Computed values

compound & symmetry & theory & result & experimental value \\
\hline
Na$_{2}$TiB$_{2}$O$_{6}$ & C2/m & HSE06 & calculated smallest direct gap 4.11 eV; calculated energy gap including spin-orbit interaction 4.11 eV & - \\
RbSrFe2Br8 & P1 & r²SCAN+U+rVV10 & calculated smallest direct gap 0.96 eV & - \\
GaPbRbF$_{6}$ & P312 & HSE06 & calculated smallest direct gap 6.10 eV; calculated energy gap including spin-orbit interaction 5.46 eV; calculated E$_{g}$^dir (with SOC) 5.74 eV & - \\
Bi$_{2}$Pd$_{4}$Zr$_{3}$Sb$_{2}$ & I-42m & HSE06 & calculated smallest direct gap 1.31 eV; calculated energy gap including spin-orbit interaction 0.58 eV; calculated E$_{g}$^dir (with SOC) 1.25 eV & - \\
MgGeN$_{2}$ & Cm & HSE06 & calculated smallest direct gap 2.79 eV; calculated energy gap including spin-orbit interaction 2.76 eV & MgGeN2 (Pna21): band gap 4.28 eV (film, optical transmittance) \\
PuScO$_{5}$ & C2/c & HSE06 & calculated smallest direct gap 2.91 eV & - \\
SiSe & Imma & HSE06 & calculated smallest direct gap 0.72 eV; calculated energy gap including spin-orbit interaction 0.72 eV; calculated E$_{g}$^dir (with SOC) 0.72 eV & - \\
MnCu$_{2}$Cs$_{2}$Cl$_{6}$ & C2/m & r²SCAN+U+rVV10 & calculated smallest direct gap 1.99 eV & - \\
Y2WO3(SeO3)3 & P-1 & HSE06 & calculated smallest direct gap 4.82 eV; calculated energy gap including spin-orbit interaction 4.72 eV; calculated E$_{g}$^dir (with SOC) 4.78 eV & - \\
PbMgF6 & R-3 & HSE06 & calculated smallest direct gap 5.49 eV; calculated energy gap including spin-orbit interaction 5.46 eV; calculated E$_{g}$^dir (with SOC) 5.50 eV & - \\
SrLiSeI & R-3m & HSE06 & calculated smallest direct gap 4.38 eV; calculated energy gap including spin-orbit interaction 3.76 eV; calculated E$_{g}$^dir (with SOC) 4.11 eV & - \\
Na2ICl & R-3m & HSE06 & calculated smallest direct gap 4.26 eV; calculated energy gap including spin-orbit interaction 3.89 eV; calculated E$_{g}$^dir (with SOC) 3.89 eV & - \\
NbCrI$_{6}$ & Cm & HSE06 & calculated smallest direct gap 0.84 eV & - \\
AgK$_{2}$CsCl$_{4}$ & Cmcm & HSE06 & calculated smallest direct gap 4.81 eV; calculated energy gap including spin-orbit interaction 4.74 eV & - \\
C$_{32}$H$_{32}$N$_{6}$O$_{2}$ & P-1 & HSE06 & calculated smallest direct gap 3.56 eV; calculated energy gap including spin-orbit interaction 3.55 eV & - \\
POCl$_{3}$ & Pnma & HSE06 & calculated smallest direct gap 6.17 eV; calculated energy gap including spin-orbit interaction 6.17 eV & - \\
CaGe$_{2}$Br$_{6}$ & C2/m & HSE06 & calculated smallest direct gap 3.41 eV; calculated energy gap including spin-orbit interaction 3.27 eV & - \\
Na2ReO3 & P63/mcm & HSE06 & calculated smallest direct gap 2.96 eV; calculated energy gap including spin-orbit interaction 2.89 eV; calculated E$_{g}$^dir (with SOC) 2.90 eV & - \\
Bi$_{3}$TlF$_{10}$ & Fm-3m & HSE06 & calculated smallest direct gap 5.83 eV; calculated energy gap including spin-orbit interaction 4.88 eV; calculated E$_{g}$^dir (with SOC) 4.90 eV & - \\
CrMnK$_{2}$Cl$_{6}$ & I4/m & HSE06 & calculated smallest direct gap 3.15 eV & - \\
TiScNa$_{2}$S$_{4}$ & P2/m & HSE06 & calculated smallest direct gap 1.97 eV & - \\
4H-SnS$_{2}$ & - & HSE06 & calculated smallest direct gap 2.39 eV; calculated energy gap including spin-orbit interaction 2.15 eV; calculated E$_{g}$^dir (with SOC) 2.39 eV & band gap 2.22 eV (4-layer polytype, optical absorption); SnS2 (CdI2 type (C6), P-3m1): smallest direct gap 2.88 eV (direct transition, optical absorption) \\
MoInO$_{4}$ & P-3m1 & HSE06 & calculated smallest direct gap 4.19 eV; calculated energy gap including spin-orbit interaction 4.09 eV & - \\
Pb$_{3}$Li$_{2}$Se$_{4}$ & C2/m & HSE06 & calculated smallest direct gap 1.54 eV; calculated energy gap including spin-orbit interaction 1.09 eV; calculated E$_{g}$^dir (with SOC) 1.11 eV & - \\